Calculated properties

hexaboron monoxide (B₆O) (R-3m) by r2SCAN -> density 2.62 g cm⁻³, decomposition energy (negative if stable) -40 meV atom⁻¹, cohesive energy Ec 6.43 eV/atom [experimental value: density = 2.65 g/cm³ (B4C type, powder, calculated from cell for B12O2, X-ray density)]
AlHgMg (P-3m1) by r2SCAN -> net magnetization 0.00 μB per atom
Ti₃CaSr₂Si₃ (P6₃/mcm) by r2SCAN -> density 3.36 g cm⁻³, decomposition energy (negative if stable) 537 meV atom⁻¹, cohesive energy Ec 3.85 eV/atom, total density of states (TDOS) at EF 0.09 per eV per atom
Sn₂GeMo₃O₁₂ (Pnma) by r2SCAN -> bulk modulus B0 18 GPa
Ta₂BaSe₄ (Pbcm) by r2SCAN+rVV10 -> bulk modulus B0 72 GPa
V3Mo2O12 (Pbcn) by r2SCAN -> V/N 15.8 Å^3/atom
AlAgCa₃As₂Se₂ (P2₁/c) by HSE06 -> V/N 23.9 Å^3/atom
CdNaRbTe₂ (Cmc2₁) by r2SCAN+rVV10 -> E_f -0.99 eV/atom
Ir₇Re (Fm-3m) by r2SCAN -> theoretical Eg 0.00 eV
kappa-AlCo₃C, (100) face by r2SCAN -> E_surf 2.05 J m-2
Ga₁₈GdB₅N₂₄ (P1) by HSE06 -> theoretical Eg (direct) 3.43 eV
La₇Na₂ (P-3m1), face: (0 0 1) by r2SCAN+rVV10 -> A({0001})/A_total from the Wulff construction 59 %
metallic silver (Ag) (P-3m1) by r2SCAN+rVV10 -> V/N 18.4 Å^3/atom [experimental value: Ag (Fm-3m): volume = 17.05 Å³/atom (293 K, diffraction)]
HoPd2Si (Pnma), (101) surface by RPBE -> RPBE ΔE_ads(*C) 2.70 eV, energy of adsorption of CH₃ (GGA-RPBE) 0.24 eV, RPBE adsorption energy of C relative to that of CH₃ 2.46 eV
Cs6Li5AlAs2Te2S2 (Pccm) by r2SCAN+rVV10 -> shear elastic modulus 13 GPa, elastic modulus 32 GPa
GeSi₁₇C₁₈ (Cm) by HSE06+D3 -> theoretical SOC-corrected band gap 3.20 eV, density 3.49 g cm⁻³, decomposition energy (negative if stable) 20 meV atom⁻¹